tetragonal Nb$_{4}$O$_{5}$ (P4$_{2}$/nmc, tetragonal), biaxially strained by +2.4% in the (100) plane, cell otherwise fixed by PBEsol → computed band gap 0.0 eV
monoclinic AuMg$_{8}$Pd$_{2}$Pt$_{4}$Zn (P2/m, monoclinic) by LDA → computed band gap 0.0 eV
tetragonal ordered Cd$_{0.5}$Hg$_{0.5}$Se (P4/mmm, tetragonal) by HSE06 → computed band gap 0.0 eV
hexagonal Co$_{3}$GeTi$_{2}$ (P6$_{3}$/mmc, hexagonal), with the lattice vectors of Hf$_{2}$Co$_{3}$Ge by HISS → computed band gap 0.0 eV
orthorhombic B$_{3}$InN$_{4}$ (Amm2, orthorhombic), biaxially strained by +1.5% in the (010) plane by r²SCAN → computed band gap 1.1 eV
tetragonal Au$_{6}$BiNi (P4/mmm, tetragonal) by LDA → computed band gap 0.0 eV
hexagonal O$_{2}$Si (P6$_{2}$22, hexagonal), under uniaxial strain of +1.6% in the [0001] direction by PBEsol → computed band gap 5.6 eV [observed: unstrained O2Si (amorphous, fused silica): band gap = 8.7 eV]
chalcopyrite As$_{2}$SiZn, under uniaxial strain of +2.4% in the [001] direction by HSE06 → computed band gap 1.9 eV [observed: unstrained As2SiZn (chalcopyrite, I-42d): band gap = 1.7 eV (298 K)]
Cs2AuP (Cmcm) by DD-RSH-CAM → computed band gap 1.7 eV
monoclinic C$_{12}$H$_{12}$S$_{4}$ (P2$_{1}$/c, monoclinic), pressurized to 2 GPa by r2SCAN+D3(BJ) → computed band gap 1.3 eV
tetragonal ordered Hf$_{0.75}$Zr$_{0.25}$O$_{2}$ (I$\bar{4}$2m, tetragonal), biaxially strained by -2% in the (001) plane by HSE06@PBE → computed band gap 6.5 eV
orthorhombic CPV$_{3}$ (Cmcm, orthorhombic) by EV93 → computed band gap 0.0 eV
kesterite-type Cu$_{2}$S$_{4}$SiZn by DD-RSH-CAM → computed band gap 3.5 eV [observed: Cu2S4SiZn (α, orthorhombic): band gap = 3.25 eV]
rhombohedral C$_{2}$Nb$_{2}$SiTa$_{2}$ (R3m, rhombohedral), biaxially strained by -1.2% in the (0001) plane by PBEsol → computed band gap 0.0 eV
Li2ZnGeS4 (Aem2) by GW (G₀W₀@HSE06) → computed band gap 4.8 eV [observed: Li2ZnGeS4 (α, orthorhombic): band gap = 4.07 eV]
AgAlGeS4 (C2) by r²SCAN → computed band gap 1.8 eV
tetragonal Lu$_{2}$SnTe (I$\bar{4}$2d, tetragonal) by PBEsol → computed band gap 0.2 eV
WZ InP, biaxially strained by -2.4% in the (10$\bar{1}$0) plane, cell otherwise fixed by PBEsol → computed band gap 0.8 eV [observed: InP (P63mc): band gap = 1.42 eV (nanostructure, 300 K, photoluminescence)]
tetragonal NiOsZr$_{6}$ (I4/mmm, tetragonal) by PBEsol+DMFT → computed band gap 0.0 eV
monoclinic InNi$_{3}$Sn$_{3}$ (Cm, monoclinic) by HSE06 → computed band gap 0.0 eV
FeCoPd4Ni5 (Cm), -3% biaxial strain in the (001) plane by HSE06 → computed band gap 0.0 eV
cubic Co$_{8}$Fe$_{4}$Si$_{3}$Sn (Pm$\bar{3}$m, cubic) by WC → computed band gap 0.0 eV
tetragonal MnPt$_{2}$Sc (P4/mmm, tetragonal), biaxially strained by -2.4% in the (001) plane by PBEsol+DMFT → computed band gap 0.0 eV
orthorhombic Sb$_{4}$Sc$_{5}$Se (Immm, orthorhombic), with the lattice vectors of Sc$_{5}$Sb$_{4}$S by PBEsol → computed band gap 0.0 eV
orthorhombic BiC$_{2}$Cl$_{4}$N$_{3}$ (Cmcm, orthorhombic) by HSE06+D3(BJ) → computed band gap 0.0 eV
rhombohedral AgCl$_{3}$K (R$\bar{3}$c, rhombohedral), biaxially strained by +1.6% in the (0001) plane by SCAN → computed band gap 0.0 eV
trigonal O$_{6}$V$_{2}$Y (P$\bar{3}$1m, trigonal) by LDA → computed band gap 0.0 eV
HfZrGe2As2 (P4mm) by PBEsol → computed band gap 0.0 eV
HfWNbC3 (#156), on the lattice of TiWNbC3 by HSE06 → computed band gap 0.0 eV
1T-MoS$_{2}$ by HSE06+D3(BJ) → computed band gap 0.0 eV
ilmenite NiO$_{3}$Ti (R$\bar{3}$, rhombohedral), pressurized to 12 GPa by HSE06 → computed band gap 4.0 eV
monoclinic AgH$_{4}$C$_{2}$N$_{3}$O$_{2}$ (P2$_{1}$/c, monoclinic) by revPBE0 → computed band gap 4.6 eV